- tetragonal Pb3ZnSe4 (lead zinc selenide) (P4/mmm): r²SCAN enthalpy of formation -0.56 eV per atom
- tetragonal Sc2PtAg intermetallic (P4/mmm): PET-OMat-S (machine-learned potential) mean atomic volume 19.3 Å^3/atom
- monoclinic YScInN3 (yttrium scandium indium nitride) (P2/m): r²SCAN mean atomic volume 12.9 Å^3/atom
- monoclinic Ca2AgAuP2 (calcium silver gold phosphide) (C2/m): PBEsol mean atomic volume 20.2 Å^3/atom
- Cu5Ga (Cmmm), -1% biaxial strain in the (001) plane: PET-OMat-S (machine-learned potential) frequency of the lowest Γ-point optical mode (negative values denote imaginary frequencies) 128.2 cm⁻¹
- rhombohedral NiO (nickel oxide) (R-3m), -2% uniaxial deformation along [1-100]: PBEsol lattice parameter a 2.884 Å, lattice constant c 7.152 Å, mass density 7.131 g/cm³, mean nearest-neighbor separation 2.048 Å, min. Ni–1NN distance 2.048 Å, longest Ni–X distance (X = first-shell neighbor) 2.061 Å; vs expt.: unstrained NiO (NaCl type, rhombohedrally distorted, R-3m): a = 4.18 Å; unstrained NiO (trigonal, R-3m): density = 6.79 g/cm³ (296 K, X-ray density)
- tetragonal ordered RuGe0.5Sn0.5 (P4/mmm): SCAN+rVV10 electronic density of states near the Fermi level (within about 0.2 eV) 0.206 states/eV per atom, average vF 6.553 10⁵ m/s
- A15 Nb3In, +1% (110) biaxial strain, out-of-plane dimension fixed: LDA (VWN) electronic density of states near the Fermi level (within about 0.2 eV) 1.648 states/eV per atom
- orthorhombic Bi2O2S (Pnnm), -0.5% uniaxial deformation along [001]: r²SCAN (remark: without LO-TO splitting) highest phonon wavenumber at q = 0 (without LO–TO splitting) 548 cm⁻¹
- tetragonal TaGaAl2 intermetallic (I4/mmm): AM05 electronic density of states near the Fermi level (within about 0.2 eV) 0.151 states/eV per atom, average vF 4.001 10⁵ m/s
- orthorhombic Ta2O5 (tantalum oxide) (Cmmm): r2SCAN+D3(BJ) (remark: without LO-TO splitting) highest phonon wavenumber at q = 0 (without LO–TO splitting) 866 cm⁻¹
- trigonal Mg4SnSiO8 (P3m1): PBEsol mh* (harmonic average over directions) 3.351 mₑ, GH 38.80 GPa, aggregate Young's modulus Y (VRH) 103.8 GPa, elastic stiffness coefficient c11 145.9 GPa, elastic stiffness coefficient c12 78.02 GPa
- monoclinic MnHgCl2 (manganese mercury chloride) (C2/m): TASK mh* (harmonic average over directions) 0.902 mₑ, maximum spin magnetic moment on a single atom 4.602 Bohr magnetons
- trigonal CaScCu2Pb2 intermetallic (P-3m1), biaxial ε∥ = +1.5%, (0001) plane: r2SCAN+SOC (remark: doubtful) strain energy 3.449 meV atom⁻¹
- orthorhombic LaScSe3 (lanthanum scandium selenide) (Pnma): optB88-vdW calculated band gap 1.27 eV
- tetragonal ScPd4ZnGa2 intermetallic (P4/mmm): PBEsol enthalpy of formation -0.73 eV per atom
- tetragonal LaNi2Si2 (lanthanum nickel silicide) (I4/mmm): MACE-MPA-0 (machine-learned potential) largest normal-mode wavenumber at the simulation cell's Brillouin-zone center 303.5 cm⁻¹
- rock salt SrPo: optB88-vdW mean atomic volume 40.1 Å^3/atom; vs expt.: volume = 39.23 Å³/atom (diffraction)
- kesterite Cu2ZnSnSe4 (I-4), at 4.5 GPa: r²SCAN relative volume change -5.864 %
- monoclinic HfMoSe4 (hafnium molybdenum selenide) (C2/m): rVV10 magnetization M 0.15 Bohr magnetons per atom
- monoclinic AlInPSb (Cm): OFR2 calculated band gap 0.81 eV
- cubic ZnSe (zinc selenide) (Fm-3m), biaxial ε∥ = +3%, (001) plane: PET-OMat-S (machine-learned potential) strain energy 12.36 meV atom⁻¹, avg. in-plane stress (+ = tension) 3.025 GPa
- PuCl3 (P63/m), +1.5% biaxial strain in the (0001) plane: SOGGA (remark: doubtful) electronic density of states near the Fermi level (within about 0.2 eV) 2.262 states/eV per atom, spin polarisation in the vicinity of the Fermi level 100 %
- rhombohedral In5Ga2Sb3As4 (R3m), -1.2% uniaxial deformation along [0001]: HSE06 mean atomic volume 29.4 Å^3/atom
- HfAuAl (F-43m): optPBE-vdW enthalpy of formation -0.53 eV per atom
- tetragonal ZrTi2CuIn2 intermetallic (I4/mmm): PET-OMat-S (machine-learned potential) (remark: without LO-TO splitting) highest phonon wavenumber at q = 0 (without LO–TO splitting) 234 cm⁻¹
- monoclinic Na2YAsO4 (P2/m): SevenNet-l3i5 (machine-learned potential) frequency of the lowest Γ-point optical mode (negative values denote imaginary frequencies) -335.1 cm⁻¹
- cubic Mg2PtAg intermetallic (Fm-3m): HSE06 (remark: doubtful: it includes the strain energy of another functional's geometry) enthalpy of formation -0.62 eV per atom
- tetragonal Hg2SnGeP4 (I-4): PBEsol enthalpy of formation 0.00 eV per atom
- tetragonal PdNi2Al intermetallic (P4/mmm): LDA (VWN) calculated band gap 0.00 eV
- In2SnPb (I-4m2), -2% uniaxial strain along [010]: LDA electronic density of states near the Fermi level (within about 0.2 eV) 0.508 states/eV per atom, strain energy 0.543 meV atom⁻¹, uniaxial stress (tension positive) -0.474 GPa
- tetragonal Ca4Cu4SbAs3 (I4mm): r2SCAN+D4 mean atomic volume 20.1 Å^3/atom